SnSi (space group Pmma), (100) surface, 4.3 Å film, hydrogen-capped / PET-OMAD-S (machine-learned potential) / surface formation energy with respect to the bulk and H2 molecules 0.285 J/m²
ordered InTe0.5S0.5, atomically thin sheet / PET-OMat-S (machine-learned potential) (remark: doubtful: the cell and its end members may not have kept one structure) / mixing enthalpy ΔH_mix with respect to InTe and InS in the same 2D structure 11.45 meV/atom
ordered In0.75Ga0.25P(010) (space group Cm), slab thickness = 6.1 Å / HSE06@PBE / computed band gap 1.84 eV; vs measured: In0.75Ga0.25P (P63mc): band gap 1.6 eV (nanostructure, 10 K, photoluminescence assigned to band-to-band emission)
InAlO3 (space group Cm) / MACE-MPA-0+D3(BJ) (machine-learned potential) / bulk modulus B 117 GPa
GaAlO3 (space group R3m), (11-20) surface, 6.2 Å film / TPSS / electron affinity χ 4.25 eV
Sc3AlO6 (space group R3) / SevenNet-0+D3(BJ) (machine-learned potential) / formation energy per atom -3.50 eV atom⁻¹
SrGaAl, (11-20) film, about 11 Å thick, with Cd for the outermost Al / DFT-PBEsol / DOS near E_F (about ±0.2 eV) 0.736 states/eV per atom
PdTa2Te3Se3, atomically thin sheet / DFT-PBEsol (remark: doubtful) / vacuum work function 4.65 eV
LaBi3 (space group Pm-3m), (111) surface, 5.8 Å film / DFT (r2SCAN) / DOS near E_F (about ±0.2 eV) 0.821 states/eV per atom
ordered Ti0.5Zr0.5GeSi (space group F222) / LAK / DOS near E_F (about ±0.4 eV) 0.326 states/eV per atom
monoclinic As2Se3 (space group P21/c), atomically thin sheet, thickness of 2 layers / PBE+D3 / computed band gap 1.63 eV; vs measured: As2Se3 (P21/c): band gap 1.99 eV (an indirect gap, at 10 K, by electroabsorption, on a single crystal)
AlIn5P2As3Sb (space group P1), neutral P vacancy (next to 1 Al and 3 In), 36-atom cell, from the pure elements / DFT (r2SCAN) (remark: doubtful) / energy of formation 2.97 eV
hafnon (HfSiO4), (110)-oriented surface, slab thickness = 7.0 Å / DFT-PBEsol / γ_surf 1.37 J/m²
ordered Cd0.5Zn0.5WO4 (space group P2), V(W) (q = 0) (6-fold site), cell size N_atoms = 24 / DFT-PBEsol / net spin magnetisation per cell 6.001 Bohr magnetons / maximum local spin moment 0.983 Bohr magnetons
TiCrCN (space group R3m) / hybrid DFT (HSE06) (remark: not the ground state) / magnetization M 0.68 μB per atom
CdCr2S4 thiospinel / hybrid DFT (HSE06) / computed band gap 1.82 eV; vs measured: optical gap 1.57 eV (spinel, absorption edge)
TiMoCN (space group P3m1), W(Mo), 1 of 9 replaced / DFT-PBEsol / DOS near E_F (about ±0.4 eV) 0.654 states/eV per atom
MgZnAl4O8 (space group I-4m2), Cd substituting for Al, 1 in 8 / PBE+D3(BJ) (remark: doubtful: a missing or small moment may come from starting with too little spin, or none) / net spin magnetisation per cell 0.000 Bohr magnetons / maximum local spin moment 0.000 Bohr magnetons
HfZr5N6 (space group P-6m2), V(N) (q = 0) (site 2 of 3), cell size N_atoms = 36 / DFT-PBE / DOS near E_F (about ±0.4 eV) 0.301 states/eV per atom
NiRu3Si8 (space group Pm-3m) / DFT (r2SCAN) / DOS near E_F (about ±0.4 eV) 0.429 states/eV per atom
ordered Hf0.5Ti0.5VO4 (space group C222) / TPSS / magnetization M 0.17 μB per atom
ordered GeS0.5Se0.25Te0.25 (space group Pm) / rev-vdW-DF2 / bulk modulus B 29 GPa
ordered Hf0.5Ti0.5GeSi (space group C2) / revPBE (remark: doubtful: it includes the strain energy of another functional's geometry) / formation energy per atom -0.40 eV atom⁻¹
Be2AlNi3 (space group P-3m1) / DFT-PBE / bulk modulus B 169 GPa
CsNaCl2 (space group R-3m), (11-20) surface, 8.9 Å film / DFT-PBE / electron affinity χ 1.43 eV
AlInB6N4P4 (space group Pm) / PBE+D3(BJ) / formation energy per atom -0.11 eV atom⁻¹
beta-Bi2Ti4O11, Sn(Bi), 1 of 4 replaced / HSEsol (remark: doubtful) / computed widest band gap in the vicinity of the Fermi level 1.445 eV; vs measured: undoped Bi2Ti4O11 (monoclinic, C2/c): optical gap 3.24 eV (powder, UV-Vis diffuse reflectance)
SnGe2C (space group R3m), Si(Ge) (next to 3 Ge and 1 Sn), 1 of 14 replaced / DFT (r2SCAN) (remark: doubtful: it includes the strain energy of another functional's geometry) / substitution energy E_sub 0.01 eV
Janus SnSSe / PBE+D3(BJ) / cell length a 3.755 angstrom / c-axis lattice parameter 5.911 angstrom / ρ_calc 5.287 g/cm3 / mean NN distance 2.643 angstrom / mean spacing of neighbouring layers 5.911 angstrom
InH2F (space group P4/mmm), S(F), 1 of 8 replaced / DFT-PBEsol / substitution energy E_sub 4.06 eV
MoGeSi(110) (space group I4mm), slab thickness = 11.5 Å / revPBE / DOS near E_F (about ±0.2 eV) 0.502 states/eV per atom
chalcopyrite MgGeP2(110), slab thickness = 8.2 Å / DFT-PBEsol / computed band gap 0.98 eV; vs measured: bulk MgGeP2 (sphalerite, F-43m): band gap 2.0 eV